How well do first-principles methods describe K2Cu3P4O12F4 (P21/c)?

Volume. Calculations give 12.79 Å³/atom with r2SCAN and 12.79 Å³/atom with r2SCAN+U. Measurements give 12.69 Å³/atom (120 K, diffraction).